{"compound": "LaZn3Si2", "space_group": "P6/mmm", "method": "SevenNet-l3i5 (machine-learned potential)", "second-order elastic constant C11 [GPa]": 79.90, "second-order elastic constant C12 [GPa]": 92.03, "second-order elastic constant C13 [GPa]": 58.09, "second-order elastic constant C33 [GPa]": 126.7, "second-order elastic constant C44 [GPa]": 22.54}
{"compound": "FePtNi", "space_group": "P3m1, #156", "method": "r2SCAN", "computed band gap [eV]": 0.00}
{"compound": "h-BN", "space_group": "P63/mmc", "system": "-3% biaxial strain in the (0001) plane", "method": "rev-vdW-DF2", "CBM effective mass [m0]": 0.52}
{"compound": "lead metastannate", "space_group": "P4mm, #99", "method": "LDA", "formation energy from the elements [eV atom⁻¹]": -1.67}
{"compound": "half-Heusler zirconium nickel stannide", "system": "biaxially strained by +2% in the (001) plane, cell otherwise fixed", "method": "PBEsol", "remark": "without LO-TO splitting", "highest phonon wavenumber at q = 0 (without LO–TO splitting) [cm-1]": 216}
{"compound": "tribarium tungstate", "space_group": "R-3, #148", "method": "PBEsol", "formation energy from the elements [eV atom⁻¹]": -2.69}
{"compound": "In2SeS", "space_group": "P-6m2, #187", "method": "PBE+D3(BJ)", "remark": "without LO-TO splitting", "highest phonon wavenumber at q = 0 (without LO–TO splitting) [cm-1]": 273}
{"compound": "1T-stannic sulfide", "method": "LDA", "computed band gap [eV]": 0.82, "experiment": "band gap 2.1 eV (berndtite)"}
{"compound": "PtPdNi4", "space_group": "R-3m, #166", "method": "EAM (force field)", "frequency of the lowest Γ-point optical mode (negative values denote imaginary frequencies) [cm-1]": -80.28}
{"compound": "Ge2N2O", "space_group": "Cmc2_1, #36", "method": "HSE06@PBE", "computed band gap [eV]": 4.09}
{"compound": "Sb4S3Se3", "space_group": "P21/m", "method": "rSCAN", "computed band gap [eV]": 1.00, "experiment": "Sb4S3Se3 (alloy, Pnma): band gap 1.33 eV (nanostructure, optical absorption)"}
{"compound": "simple cubic elemental antimony", "method": "MACE-MPA-0 (machine-learned potential)", "Hill-averaged shear modulus G_H [GPa]": 24.23, "Young's modulus (Voigt–Reuss–Hill average) [GPa]": 61.93, "E − E(R-3m) [meV/atom]": 47.74, "experiment": "Sb (R-3m): shear modulus 19 GPa, Young's modulus 77.5 GPa"}
{"compound": "Fe13Si3", "space_group": "Pm-3m", "method": "PBEsol", "volume [Å³ per atom]": 10.6}
{"compound": "Sn6GeSi9", "space_group": "R3m, #160", "method": "PBE", "a-axis length [Å]": 4.189, "c-axis lattice parameter [Å]": 82.39, "density [g/cm^3]": 4.128, "⟨d_NN⟩ [Å]": 2.476}
{"compound": "Na4RuIrO6", "space_group": "C2, #5", "method": "vdW-DF-cx", "largest local magnetic moment (spin contribution) [μB]": 1.437}
{"compound": "WC-type molybdenum monocarbide", "system": "uniaxial strain ∥ [0001]: +1%", "method": "PBE", "frequency of the lowest Γ-point optical mode (negative values denote imaginary frequencies) [cm-1]": 495.6}
{"compound": "MoCrO6", "space_group": "Pm, #6", "method": "LDA+U", "remark": "doubtful: it relaxed to a cell whose proportions differ from the given one's by over 8%", "computed direct band gap [eV]": 2.378}
{"compound": "normal spinel dizinc stannate", "method": "r2SCAN", "computed band gap [eV]": 1.11}
{"compound": "Rb5CuSe3", "space_group": "P-62m, #189", "system": "(11-20) in-plane biaxial strain of +1%", "method": "PBE", "remark": "doubtful", "direction-averaged hole mass m_h (harmonic mean) [m0]": 2.788}
{"compound": "CaF2", "space_group": "Pnma", "system": "-1% uniaxial strain along [010]", "method": "PET-OMat-S (machine-learned potential)", "elastic strain energy [meV/atom]": 0.368, "longitudinal stress in uniaxial tension (+) or compression (−) [GPa]": -0.898}
{"compound": "TiWO5", "space_group": "I4mm, #107", "system": "constrained to the HfWO5 lattice", "method": "PBE", "computed band gap [eV]": 0.61}
{"compound": "Te3MoO12", "space_group": "P4/m, #83", "method": "PBE", "remark": "doubtful", "CBM effective mass [m0]": 0.66}
{"compound": "Pb2HfSnO6", "space_group": "P4/mmm, #123", "method": "PBE", "computed direct band gap [eV]": 2.496}
{"compound": "BaCu2As2", "space_group": "I4/mmm, #139", "system": "P = 20 GPa", "method": "PBEsol", "volume [Å³ per atom]": 16.3}